Simulation summary

formula  symmetry  theory  volume [Å³/atom]  expt.
triclinic NaCaNi₄In₄  P1̄  r²SCAN  19.9  -
TiRh3  Pm-3m  optPBE-vdW  14.3  volume 13.96 Å³/atom (diffraction)
MgSc7Rh2Ag6  I4mm  r²SCAN  18.8  -
kotulskite (palladium monotelluride)  -  GGA-PBEsol  21.0  volume 21.17 Å³/atom (diffraction)
Pd2Ge  I4/mmm  r²SCAN+rVV10  16.2  -
trigonal CsPdO₆I  P312  HSE  17.5  -
tetragonal Cu₂AgAl₃  P4/mmm  GGA-PBEsol  14.1  -
monoclinic Ba₂Pt₂In  C2/c  GGA-PBEsol  26.5  -